Calculated properties

Calculations on the dissociation of adsorbed SiF₂ into adsorbed SiF and F on Mo(111) with r2SCAN+rVV10//rev-vdW-DF2 (remark: the same calculation in rev-vdW-DF2 missed its lab check) yield an activation barrier from the adsorbed reactant of 0.31 eV and an energy of the transition state relative to the gas-phase reactant of -3.33 eV. Calculations on an Ag_Hf center in monoclinic hafnium oxide [P2₁/c] (defect charge of -1) with r2SCAN (remark: such values missed their lab check) yield an initial-state O 1s binding-energy shift from the perfect crystal (one atom 3.1 Å from the defect's centre) of -0.07 eV and an initial-state O 1s binding-energy shift from the perfect crystal (one atom 3.2 Å from the defect's centre) of -0.11 eV. Calculations on dissociative electron ionisation of an isolated CHBr₂ molecule giving neutral CBr₂, H⁺ and 2 outgoing electrons with PBE0-D3(BJ)//ωB97X-D3(BJ) (remark: not checked against measurements) yield a thermochemical threshold energy at 0 K of 17.46 eV. Calculations on tetragonal (P42/nmc) HfO₂:Mg with Mg at a cation-site fraction of 3.12% and compensating V_O at an O-site fraction of 1.56% (polar-phase (001) in-plane lattice, ε∥ = -2%, this phase in its lowest-energy epitaxial orientation, single quasirandom Hf₃₁MgO₆₃ supercell) with LDA (remark: not checked against measurements; the cell is held, and may deform if free) yield a mean optical permittivity of 5.13. Calculations on a V_O + H + F complex near the a-Al₂O₃/a-InGaZnO₄ interface (6.4 Å from interface 1 on the amorphous InGaZnO₄ side) with HISS (remark: one site in one model; not checked against measurements) yield a binding energy (positive if bound) relative to a free H atom and a free F atom (Fermi level at the CBM of amorphous InGaZnO4) of 7.03 eV. With HISS, we obtain for O_i in a melt-quenched a-InGaZnO₄ model, dT/dt = -270 K/ps during the quench (at a site where it rests at charge 0 as a peroxide ion, with O bonded to In at 2.18 Å, In at 2.21 Å, and O bonded to In at 2.11 Å) (remark: a learned potential made the glass; not checked against measurements, and a related check on crystals missed; one site in one model) a transition level below conduction band (0/-2) of 1.16 eV and a transition level above valence band (0/-2) of 2.41 eV. With RPBE on rescaled rev-vdW-DF2 geometries, we obtain for P at a subsurface interstitial site of Si-terminated C54-TiSi₂(111) (axes a < b < c, 1.5 P atoms/nm², most stable site 2.15 to 4.3 Å deep) (remark: the same calculation in rev-vdW-DF2 missed its lab check on pure metals; the clean surface is partly reconstructed; metastable, as a structure with a displaced host atom lies over 1 eV lower) an absorption energy (P taken from gaseous PH3 minus 3/2 H2, negative if exothermic) of 2.85 eV and an energy relative to P on the surface of 3.35 eV. With PBE0-D3(BJ), we obtain for the gas-phase reaction Hf(SiH3)(NMe2)3 → Hf(NMe2)3 + SiH3 (remark: not checked against measurements) a bond dissociation enthalpy at 298 K of 293.8 kJ/mol and a reaction entropy at 298 K and 1 bar of 164 J/(mol K). With rev-vdW-DF2, we obtain for an ordered monolayer of the thiol C4H10S (R-SH → RS* + ½ H2, R = butyl) on bare Ni(111) (4.81 molecules per nm², 1 per cell) (remark: not checked against measurements) a reaction energy per molecule (from the uncoated surface and the gas, negative if favourable) of -1.94 eV, a reaction energy per area (from the uncoated surface and the gas, negative if favourable) of -9.3 eV/nm² and a work function of the uncoated surface of 5.37 eV. Calculations on S_i (within the layer) in free-standing single-layer TiS₃ with HSE06 (remark: the same atoms are lower as another defect; a charge is only barely stable; such values missed their lab check) yield a transition level above valence band (+2/+1) of -0.31 eV, a transition level below conduction band (+2/+1) of 1.40 eV, a transition level relative to the vacuum level (+2/+1) of -6.08 eV, a transition level above valence band (+1/0) of 0.09 eV, a transition level below conduction band (+1/0) of 1.00 eV and a transition level relative to the vacuum level (+1/0) of -5.67 eV. Calculations on N on O's site in amorphous In-Ga-Zn oxide (In:Ga:Zn = 2:3:1) (at an O site originally bonded to Ga at 1.94 Å, Ga at 2.06 Å, In at 2.23 Å, In at 2.37 Å, Fermi level at the conduction band minimum, against ½N2 and ½O2) with HSE06 (remark: a learned potential made the glass; not checked against measurements, and a related check on crystals missed; one site in one model) yield a formation energy (charge +1) of 5.02 eV and a formation energy (charge -1) of 3.48 eV. Calculations on N_O at a c-type screw threading dislocation in zinc oxide [P6₃mc] (b = [0001], u = [0001], lowest-energy core of those found, linear defect density 1/(10.4 Å)) with r2SCAN (remark: this method missed its lab check in Si) yield a binding energy to the dislocation (positive if they attract, Fermi level 0.1 eV above the valence band) of 2.05 eV and a binding energy to the dislocation (positive if they attract, Fermi level 1.17 eV above the valence band) of 0.57 eV. Calculations on an O atom (neighbours Ga at 1.83 Å (which has 5 O), Ga at 1.83 Å (5 O), Ga at 1.95 Å (5 O)) in Ga₂O₃ (amorphous) (pristine, quenched model 1, 1 eV broadening, energies calibrated against the measured ZnO peak) with LAK with a full core hole on r2SCAN geometries (remark: such values missed their lab check; a learned potential made the glass) yield an onset of the O K-edge absorption (where the cross-section reaches 0.25 Mb) of 533.11 eV, a centroid of the O K-edge absorption (over 528 to 548 eV) of 539.37 eV, a peak energy of the O K-edge absorption (1st of 4 peaks) of 535.2 eV, a peak energy of the O K-edge absorption (2nd of 4 peaks) of 538.8 eV, a peak energy of the O K-edge absorption (3rd of 4 peaks) of 540.4 eV and a peak energy of the O K-edge absorption (4th of 4 peaks) of 545.0 eV. With HSE06 on r2SCAN+rVV10 geometries, we obtain for a free-standing (110) film of 8 cation layers cut from monoclinic (P21/c) ZrO2 (at -3% biaxial strain, bare) (remark: this method missed its lab check; the k-mesh can miss a band edge) an ionisation energy (from the bulk band edge, mean of both faces) of 6.99 eV. In the lab, RhAl (Pm-3m) shows a formation enthalpy of -212.7 kJ/mol, or -1.102 eV/atom (powder, direct synthesis calorimetry). Calculations on B2 rhodium aluminide [Pm-3m] with RPBE//rev-vdW-DF2 yield an energy of formation of -1.06 eV per atom. Calculations on the etch step (*O)3SiF + CF2(g) → (*O)2SiF-CF2-*O (CF2 inserting into the Si-O back bond) on α-cristobalite SiO₂(101) slab terminated by 4.9 single Si–OH groups per nm² of surface (cell area 1.63 nm²) with transition-state theory on RPBE//r2SCAN+rVV10 (remark: r2SCAN+rVV10 missed its lab check on barriers) yield a log10 of the rate of crossing the barrier in s⁻¹ (from the gas at 1 Torr, per free site, 25 °C) of -15.1, a log10 of the rate of crossing the barrier in s⁻¹ (from the gas at 1 Torr, per free site, 250 °C) of -8.2, a log10 of the rate of crossing the barrier in s⁻¹ (from the gas at 1 Torr, per free site, 600 °C) of -4.4 and a log10 of the rate constant of crossing the barrier in s⁻¹ (from the adsorbed state, 25 °C) of -5.6. With r2SCAN+rVV10, we obtain for HfO₂ (polar orthorhombic Pca2₁) doped with In on 6.25% of the cation sublattice and charge-balanced by vacancies on 1.56% of O sites (zero stress, one Hf₃₀In₂O₆₃ SQS supercell, coherent switching, oxygen moving across the cation planes, Pbcm pathway) a volume per cation site (at the transition state) of 32.70 Å³ and a theoretical band gap (at the transition state) of 3.89 eV. With HSE06, we obtain for interstitial H in wurtzite GaN [P63mc] (with the pure elements as reservoirs) (remark: not checked against measurements) a formation energy with Fermi level in mid gap of 0.97 eV, a most stable charge with Fermi level in mid gap of 1 e, a formation energy with Fermi level at valence band top (charge +1) of -0.64 eV and a formation energy with Fermi level at valence band top (charge -1) of 5.03 eV. With r2SCAN on HSE06 geometries, we obtain for a Sb_Al center in alpha-alumina (charge -3, spin 1/2, about C1 symmetry, nucleus: O with 3 Al at 1.80 to 1.86 Å and 1 Sb at 2.12 Å, 2.12 Å from the atom with the most spin) (remark: this charge is never the stable one) a quadrupole coupling eQVzz/h of ¹⁷O of -1.75 MHz and a net spin on the atom (in its Voronoi cell) of 0.079 electrons. With transition-state theory on optB88-vdW//r2SCAN+rVV10, we obtain for the reaction Ru(chd)(CO)3 → C9H7O3Ru* + H* (by C-H scission; Ru(chd)(CO)3 = tricarbonyl(1,3-cyclohexadiene)ruthenium) at a full inhibitor layer of butanethiol (bound by BuSH → C4H9S* + ½ H2; 5.7 per nm²) on pristine Ru(0001) (lateral cell area 1.57 nm², under 10 Pa of gas) (remark: not checked against measurements; from a constrained structure, not a true saddle; the final products' energy is unknown; with estimated vibrations) a log10 of the net rate per site in s⁻¹, ignoring competing reactions (150 °C) of -68.0, a log10 of the net rate per site in s⁻¹, ignoring competing reactions (250 °C) of -55.8 and a log10 of the net rate per site in s⁻¹, ignoring competing reactions (350 °C) of -47.4. Calculations on Ga-doped ZnO (P63mc, 2.78% of Zn sites substituted, 1.2×10²¹ cm⁻³) (regularly spaced neutral dopants, constrained to the pristine r2SCAN cell) with r2SCAN (remark: not checked against measurements) yield a change from spin-orbit coupling in the Fermi level's depth in the band (undoped host with as many electrons in rigid bands) of 0.001 eV. With ωB97M(2) with measured sublimation enthalpies and rev-vdW-DF2's formation energy of the solid, we obtain for the reaction Ni(dmap)2(g) + 2 SiH4(g) → NiSi2(s) + CH3N(CH3)CH2C(CH3)O(g) + CH3NCH2(g) + 3/2 C2H2(g) + 11/2 H2(g) + H2O(g) (dmap: 1-dimethylamino-2-propoxide) (remark: the same calculation in ωB97M-V missed its lab check) a reaction enthalpy at 298 K of 4.17 eV. With scalar-relativistic ωB97M-V, we obtain for an isolated pair of neutral Sc and Lu atoms (lowest electronic state found, relative to the separate atoms) (remark: not checked against measurements) an interaction energy (1.3 Å apart) of 37.27 eV, an interaction energy (1.4 Å apart) of 24.78 eV, an interaction energy (1.5 Å apart) of 16.56 eV, an interaction energy (1.6 Å apart) of 10.99 eV, an interaction energy (1.8 Å apart) of 4.517 eV and an interaction energy (2 Å apart) of 1.905 eV. Calculations on the reaction OH(surface) + HF(g) → F(surface) + H2O(g) on hydroxylated bixbyite In2O3(111), with 3.4 bridging OH per nm², after replacing 1.1 OH per nm² by F (1.78 nm² cell) with HSE06//r2SCAN+rVV10 (remark: not checked against measurements) yield a mean reaction energy (from zero up to this coverage) of -0.43 eV and a mean reaction energy (from 0.6 per nm² up to this coverage) of -0.43 eV. With transition-state theory on r2SCAN on r2SCAN+rVV10 geometries, we obtain for one Ar atom in amorphous phase of Ta₂O₅ (remark: not checked against measurements; a learned potential made the glass; uncertain by an order of magnitude or more; a real film may be far more permeable; in some cells one of the path's saddles is unconfirmed, so the barrier may be too low) a log10 of the permeability in mol/(m s Pa) (dilute gas, 25 °C, median over 5 cells) of -75.0, a log10 of the permeability in mol/(m s Pa) (dilute gas, 200 °C, median over 5 cells) of -52.6 and a log10 of the permeability in mol/(m s Pa) (dilute gas, 400 °C, median over 5 cells) of -41.2. With r2SCAN+rVV10, we obtain for isolated Li atom on substrate-free 1H-WS₂ single layer with a same-side S vacancy pair on nearest-neighbour sites of the upper face (adatom binding site reached from the lower side) (remark: this method missed its lab check) a height above the sheet's mid-plane of -3.07 Å. Calculations on the reaction N-H* + MoCl5 → N-MoCl4* + HCl at a full inhibitor layer of CF3C2H4SH (bound by CF3C2H4SH + NH2* → C3H4SF3* + NH3; 3.4 per nm²), less one molecule per cell, on a-Si₃N₄ with 4.3 NH₂/nm² and 4.3 NH/nm² (lateral cell area 1.16 nm², under 10 Pa of gas) with transition-state theory on HSE06-D3(BJ)//r2SCAN+rVV10 (remark: not checked against measurements; from a constrained structure, not a true saddle; its edge-sharing tetrahedra may be unusually reactive; one patch of a glass that a learned potential made; the reference layer relaxed to a lower form; the slab has a lower form; with estimated vibrations) yield a Arrhenius activation energy of the reaction from the adsorbed state (400 °C) of 0.84 eV, a log10 of the rate constant of the reaction from the adsorbed state in s⁻¹ (400 °C) of 6.2 and a log10 of the reaction probability per collision (400 °C) of -4.0. With PBE0-D3(BJ), we obtain for gaseous ScCp2(NiPr2) a shortest Sc-C distance (centre to ligand) of 2.489 Å, a longest Sc-C distance (centre to ligand) of 2.528 Å, a Sc-N distance (centre to ligand) of 2.035 Å, an intrinsic atomic orbital charge on the central Sc of 1.32 e and a Bader charge on the central Sc of 1.89 e. With vdW-DF2, we obtain for bis(N,N'-diisopropylacetamidinato)iron adsorbed on bare Cu(111) (molecular adsorption, coverage 0.67 nm⁻²) (remark: the same calculation in r2SCAN+rVV10 missed its lab check; partly dissociated, with a bond stretched by over 18%) an adsorption energy (negative if bound) of -0.85 eV. With r2SCAN+rVV10//rev-vdW-DF2, we obtain for the reaction Ta(N(CH3)2)5(g) + 4 [Al(CH3)2Cl]2(g) + 2 H2(g) → Al3Ta(s) + Al(CH3)3(g) + 4 Al(CH3)Cl2(g) + 5 CH3NCH2(g) + 9 CH4(g) (remark: this method missed its lab check, putting depositions too far uphill) an electronic reaction energy of 6.29 eV, a reaction free energy with each gas at 1 bar (200 °C) of -2.38 eV, a reaction free energy with each gas at 1 bar (300 °C) of -4.08 eV and a reaction free energy with each gas at 1 bar (400 °C) of -5.76 eV. Calculations on the inclusion of four cubically stacked layers on (0001) in BeO [P63mc] (both faces together) with LDA on r2SCAN geometries (remark: not checked against measurements) yield a fault energy of 135 mJ/m². With transition-state theory with Eckart tunneling on ωB97M-V//ωB97X-D3(BJ), we obtain for the gas-phase reaction Si(CH3)2(N(CH3)2)2 + SiF(OSiH3)3 → SiF(CH3)2(N(CH3)2) + Si(OSiH3)3(N(CH3)2) (second reactant: a molecular model of a fluoride; surface modeled: silica) (remark: not checked against measurements) a log10 of the reaction probability per collision (100 °C, high-pressure limit) of -17.5, a log10 of the reaction probability per collision (200 °C, high-pressure limit) of -15.5, a log10 of the reaction probability per collision (300 °C, high-pressure limit) of -14.3 and a log10 of the reaction probability per collision (400 °C, high-pressure limit) of -13.3.